BeGa$_2$SiN$_4$ (space group #7) | DFT-r2SCAN | shear modulus 145 GPa | Young's modulus 354 GPa
RbTiVS4 (space group Cm) | DFT-r2SCAN | bulk modulus 39 GPa
ferroelectric orthorhombic ZrO$_2$ | DFT-HSE06 | calculated least direct gap 5.63 eV [experimental value: ZrO2 (monoclinic, P21/c): smallest direct gap 5.3 eV (electron energy loss spectroscopy)]
WTe$_2$ (space group #31) | r²SCAN+rVV10 | volume 26.3 Å³ per atom
Hf$_{11}$Al$_3$B$_{16}$ (space group #164) | DFT-r2SCAN | shear modulus 134 GPa | Young's modulus 328 GPa
Nb$_4$MoTe$_4$ (space group #87) | DFT-r2SCAN | bulk modulus 63 GPa
Zr$_2$GeO$_6$ (space group #15) | DFT-r2SCAN | energy of formation -3.08 eV per atom
Zn$_6$Hf$_7$N$_{14}$ (space group #143) | DFT-r2SCAN | density 9.05 g/cm³ | energy above competing phases 144 meV/atom | cohesive energy 5.52 eV/atom | states at Fermi level 0.41 per eV per atom
RhPdAuIn2 (space group Cmmm) | r²SCAN+rVV10 | volume 16.9 Å³ per atom
ordered KHf$_{0.5}$Zr$_{1.5}$N$_3$ (space group #38), neutral N monovacancy, N-rich | DFT-r2SCAN | defect formation energy 3.87 eV
(105)-oriented SrFe$_2$As$_2$ surface (space group #139) | DFT-r2SCAN | surface energy 0.76 J/m²
HgMoO$_4$ (space group #15) | DFT-r2SCAN | net moment 0.00 μB per atom
(114)-oriented La$_2$Bi surface (space group #139) | r²SCAN+rVV10 | work function 2.91 eV
(111)-oriented Na$_2$Mo$_3$Se$_4$ surface (space group #2) | DFT-r2SCAN | surface energy 0.41 J/m²
monoclinic Mg6Zn14UTe3O32 (space group #5) | DFT-HSE06 | calculated band gap 3.53 eV
Ti$_3$SnO$_8$ (space group #3) | DFT-r2SCAN | calculated least direct gap 3.01 eV
(10$\bar{1}$3)-oriented PtTl surface (space group #191) | DFT-r2SCAN | surface energy 0.70 J/m²
Ti3SiB4 (space group P-6m2) | DFT-r2SCAN | density 4.35 g/cm³ | energy above competing phases 63 meV/atom | cohesive energy 6.41 eV/atom | states at Fermi level 0.21 per eV per atom
La3BiO3 (space group Pnnm), (100) surface | DFT-r2SCAN | surface energy 0.73 J/m²
Be$_2$AlCN (space group #194) | DFT-r2SCAN | volume 8.1 Å³ per atom
Cs$_5$BaPd$_9$Se$_{12}$ (space group #8) | DFT-r2SCAN | density 5.70 g/cm³ | energy above competing phases 45 meV/atom | cohesive energy 3.58 eV/atom | states at Fermi level 0.29 per eV per atom
RbLiHfS$_3$ (space group #63) | DFT-r2SCAN | volume 22.9 Å³ per atom
olivine Mg$_2$SiO$_4$ | derived from a search for surface states (r²SCAN) | share of the crystal's semilocal gap that the face keeps 82 %
Sr$_3$LaAl$_8$ (space group #63) | DFT-r2SCAN (remark: the magnetic order is undecided) | largest atomic moment 0.14 μB | magnetisation 0.03 T | size of the spin polarisation at Fermi level 26 %